Calculated properties

| crystal | symmetry | case | measured | method | remark | net magnetic moment [μB per atom] |
|---|---|---|---|---|---|---|
| ScBi2FeO6 | R3, rhombohedral | (0001) in-plane biaxial strain of +2.4% | - | PBEsol | - | 0.50 |
| ThFe2 | Fd-3m, cubic | 3 GPa | - | r2SCAN+rVV10 | - | 1.21 |
| Fe6PtPd | P4/mmm, tetragonal | - | - | PBEsol | - | 2.07 |
| Ba2CuCo2O5 | Immm, orthorhombic | - | - | PBE+U | - | 0.00 |
| L10 FeNi | P4/mmm, tetragonal | - | Fe0.5Ni0.5 (alloy, Fm-3m): saturation moment per atom 1.56 μB (single crystal, 300 K, disordered, volume magnetization) | PBE | - | 1.60 |
| MnFePtNi | Pmmm, orthorhombic | - | - | LDA | - | 1.64 |
| Fe2BiAsO6 | Cmc21, orthorhombic | - | - | r2SCAN | - | 0.00 |
| MoNiB | Pnma, orthorhombic | - | - | PBE | - | 0.00 |
| Ca3TiCAs2 | P-6m2, hexagonal | 1 GPa | - | r2SCAN | not the ground state | 0.18 |
| Mo3ReS4Se4 | P3m1, trigonal | - | - | LDA | - | 0.00 |
| Mn2NiPd | Pmmm | on the lattice of Mn2PtPd | - | PBE | - | 0.00 |
| TiVO4 | Imm2, orthorhombic | - | - | WC | - | 0.17 |
| Fe3Co4Pt | Cmmm | +2.4% uniaxial strain along [001] | - | PW91 | - | 1.90 |
| Cr2Te3 | R-3, rhombohedral | (11-20) in-plane biaxial strain of +1% | unstrained CrTe1.5 (alloy, P-31c): saturation moment per atom 0.72 μB (5 K, magnetisation isotherm) | PBEsol | - | 1.21 |
| TiCoGe | P-62m, hexagonal | (0001) in-plane biaxial strain of -1.5% | - | PBEsol | - | 0.00 |
| LaBiFe2O6 | R3, rhombohedral | - | - | r2SCAN | - | 1.00 |